Simulation summary

compound & symmetry & system & method & remark & result & observed \\
\hline
cubic ordered Sc$_{0.75}$In$_{0.25}$N & #221 & at 1.5 GPa & DFT (PBEsol) & - & lowest optical phonon at the zone centre (negative if imaginary) 159.3 cm⁻¹; mean lattice thermal conductivity at 300 K 19.73 W/(m K); mean lattice thermal conductivity at 300 K with a single isotope of each element 19.75 W/(m K) & - \\
orthorhombic FrCs$_{3}$Br$_{4}$ & #65 & -1.5% biaxial strain in the (010) plane & r2SCAN meta-GGA & - & longest distance from Fr to its first shell of neighbours 3.722 Å; strain normal to the (010) plane 0.374 % & - \\
β-molybdenum digermanide & - & -1.6% uniaxial strain along [001] & SevenNet-0 (machine-learned potential) & - & energy relative to the unstrained cell 2.431 meV/atom; uniaxial stress, positive in tension -3.205 GPa & - \\
monoclinic InAlGaAs$_{2}$P & #8 & - & HSE06 hybrid DFT & - & mean distance from Al to its 4 nearest neighbours 2.458 Å; mean distance from Ga to its 4 nearest neighbours 2.465 Å & - \\
Mn4GaAl & Cmmm & - & vdW-DF3-opt2 & - & density of states within about 0.2 eV of the Fermi level 1.019 states/eV per atom & - \\
trigonal Ba$_{3}$CaFeRuO$_{9}$ & #156 & - & MACE-MPA-0 (machine-learned potential) & - & highest zone-centre vibration of the computed cell 694.5 cm⁻¹; energy of mixing from Ba3CaRu2O9 and Ba3CaFe2O9 in the P-3m1 structure -38.49 meV/atom & - \\
AlB3N4 & P-43m & - & r2SCAN meta-GGA & - & lowest optical phonon at the zone centre (negative if imaginary) 473.0 cm⁻¹; mean lattice thermal conductivity at 300 K 132.6 W/(m K); mean lattice thermal conductivity at 300 K with a single isotope of each element 140.3 W/(m K) & - \\
SnSi3Ge4 & R3m & - & GFN1-xTB (tight binding) & - & volume 24.2 Å³ per atom & - \\
güggenite (MgCu$_{2}$O$_{3}$) & - & - & PBEsol+SOC & - & density of states within about 0.4 eV of the Fermi level 0.361 states/eV per atom & - \\
orthorhombic V$_{5}$Pd & #65 & - & MS-PBEl & - & calculated band gap 0.00 eV & - \\
tetragonal La$_{6}$Sn$_{3}$O$_{2}$ & #139 & - & r2SCAN meta-GGA & without LO-TO splitting & highest zone-center phonon 286 cm⁻¹ & - \\
tetragonal NaLiMgSe$_{2}$ & #119 & - & r2SCAN meta-GGA & - & formation energy -1.34 eV per atom & - \\
orthorhombic Sc$_{2}$Ru$_{3}$Ga & #65 & - & DFT (PBEsol) & - & volume 15.0 Å³ per atom & - \\
V4TiC4 & I4/m & - & DFT (PBEsol) & - & volume 9.9 Å³ per atom & - \\
AgAlS2 & R3m & - & DFT (PBEsol) & - & volume 18.0 Å³ per atom & AgAlS2 (P3m1): volume 18.14 Å³/atom (diffraction) \\
NaGaSi & P4/nmm & - & DFT-LDA & - & formation energy -0.05 eV per atom & - \\